Calculated properties

Calculations on Ti2Cr2C3 [C2/m] with DFT (PBEsol) yield an average volume per atom of 10.2 Å³/atom.
With BEEF-vdW, we obtain for Fe2Te3 (ferric telluride) [R-3] an average volume per atom of 21.7 Å³/atom.
With vdW-DF3-opt1, we obtain for Sc2IrCu [Fm-3m] an average volume per atom of 16.4 Å³/atom.
With PET-OMAD-S (machine-learned potential), we obtain for HfZr3Ti3Ga [P3m1] an average volume per atom of 19.1 Å³/atom.
Calculations on FeGaI6 [Cm] with HSE06+D3 yield an average volume per atom of 47.3 Å³/atom.
With DFT (PBEsol), we obtain for Co4Cu5Ni [P2/m] an average volume per atom of 10.9 Å³/atom.
With SevenNet-0 (machine-learned potential), we obtain for Ag6InGe [Fmmm] an average volume per atom of 18.8 Å³/atom.
With r2SCAN+D3(BJ), we obtain for ordered Zr0.5Ti0.5Se2 [C2] an average volume per atom of 23.7 Å³/atom. In the lab, Zr0.5Ti0.5Se2 (P2/m) shows a volume of 23.13 Å³/atom (diffraction).